Calculated properties

Within PBEsol+U, Zr2Mg2SrO7 (#44) (at the lattice parameters of SrMg2Ti2O7) is found to have a calculated E_g (direct) of 3.732 eV.
SnAgCsCl6 (#149) was studied in GW (G0W0@HSE06), where its calculated E_g (direct) equals 4.920 eV.
Within r²SCAN, GaInSSe2 (#9) ((010) plane strained biaxially by -0.5%) is found to have a calculated E_g (direct) of 1.555 eV.
MgBaBO3F (#174) was studied in DFT-LDA, where its calculated E_g (direct) equals 5.163 eV.
Within CAM-B3LYP, Ga3AgAs2Se2 (#115) ((110) plane strained biaxially by -1.2%) is found to have a calculated E_g (direct) of 3.268 eV, a strain energy per atom of 2.166 meV atom⁻¹ and an average in-plane stress (σ_xx + σ_yy)/2 (tensile > 0) of -1.213 GPa.
hexagonal ZnTe (#186) (+1.5% (10-10) biaxial strain, out-of-plane dimension fixed) was studied in LDA+SOC, where its calculated E_g (direct) equals 0.524 eV. Measurements on ZnTe (P63mc) find a band gap of 2.3 eV (nanostructure, micro-photoluminescence of single nanowires at room temperature).
Within r²SCAN, Al2MgO4 spinel (uniaxial [110] strain of +1.6%) is found to have a calculated E_g (direct) of 6.096 eV.
naquite (FeSi) ((001) plane strained biaxially by +2%) was studied in r²SCAN, where its calculated E_g (direct) equals 0.301 eV. In the lab, unstrained FeSi (P213) shows a smallest direct gap of 0.08 eV (single crystal, 4.2 K, infrared reflectivity and THz spectroscopy).
TaCsOBrCl3 (#1) was studied in rVV10, where its calculated E_g (direct) equals 2.484 eV.
Within HSE, Ga2STe2 (#44) is found to have a calculated E_g (direct) of 2.425 eV.
La2BaO4 (#227) was studied in HSE, where its calculated E_g (direct) equals 4.858 eV, its m_h* (harmonic average over directions) equals 1.230 m0, its G_H equals 31.14 GPa, its E_VRH equals 84.13 GPa, its single-crystal elastic constant C11 equals 122.0 GPa and its single-crystal elastic constant C12 equals 79.95 GPa.
AgTaCl6 (R-3) was studied in HISS, where its calculated E_g (direct) equals 3.911 eV.
NiSrF6 (#166) was studied in r2SCANh, where its calculated E_g (direct) equals 3.469 eV.
Within LMBJ, wurtzite BN (uniaxial [1-100] strain of +1.2%) is found to have a calculated E_g (direct) of 9.562 eV. Experiment gives BN (hexagonal (h-BN), P63/mmc) a smallest direct gap of 6.4 eV (film, 300 K, photocurrent spectroscopy).
Cu2BaSiS4 (#121) (at the lattice parameters of SrCu2SiS4) was studied in r²SCAN, where its calculated E_g (direct) equals 1.527 eV.
Within DD-r2SCANH, SrAl2O4 (C2) (+0.75% biaxial strain in the (010) plane) is found to have a calculated E_g (direct) of 8.066 eV. Experimentally, unstrained SrAl2O4 (P21) has a band gap of 6.5 eV.
wurtzite AlAs (#186) was studied in QSGW, where its calculated E_g (direct) equals 2.965 eV. Experiment gives AlAs (F-43m) a smallest direct gap of 3.13 eV (Gamma-Gamma).
Within HSE06+D3(BJ), PtSn3S4Se4 (#156) is found to have a calculated E_g (direct) of 1.751 eV.
Within HSEsol, GaInN2 (#26) is found to have a calculated E_g (direct) of 1.565 eV. Experiment gives In0.5Ga0.5N (alloy, wurtzite, P63mc) a band gap of 1.75 eV (film, 295 K, optical absorption).
Al3GaAs3Sb (#156) was studied in HSE, where its calculated E_g (direct) equals 0.904 eV.
Within HSE, ZnCd3O4 (#215) is found to have a calculated E_g (direct) of 1.224 eV. Experimentally, ZnCd3O4 (alloy, Fm-3m) has an optical gap of 2.8 eV.
BiIn2SbS6 (#31) ((100) plane strained biaxially by +0.75%) was studied in evGW@r2SCAN, where its calculated E_g (direct) equals 2.750 eV.
CdN6 (C2) (-2.4% uniaxial strain along [100]) was studied in HSE, where its calculated E_g (direct) equals 3.609 eV.
Within HSE, RhLi2O2F (#164) is found to have a calculated E_g (direct) of 3.747 eV and a m_h* (harmonic average over directions) of 4.265 m0.
Within HSE, Hg2Mg3O5 (#71) is found to have a calculated E_g (direct) of 1.113 eV.
Within GGA-PBEsol, MgNa2GeTe4 (#121) (remark: doubtful: the gap is so narrow that the bands may be crossed or inverted) is found to have a calculated E_g (direct) of 0.049 eV.
Within r2SCAN+D3(BJ)-ATM, Al2GaB2N5 (#8) (+5.4% shear, axes [001] and [010]) is found to have a calculated E_g (direct) of 3.607 eV.
Within r2SCANh, Li2In2S3Se (C2) is found to have a calculated E_g (direct) of 3.122 eV.
Within r²SCAN, ZnCaAsH (#166) (at the lattice parameters of CaZnPH) is found to have a calculated E_g (direct) of 2.395 eV.
Within r²SCAN, BiAuBa2 (#225) is found to have a calculated E_g (direct) of 1.100 eV.
Within HISS, wolframite InTaO4 (P2/c) (+1% uniaxial strain along [010]) is found to have a calculated E_g (direct) of 6.420 eV.
LiSbTe2 (#166) was studied in HSE, where its calculated E_g (direct) equals 1.232 eV and its m_h* (harmonic average over directions) equals 0.437 m0.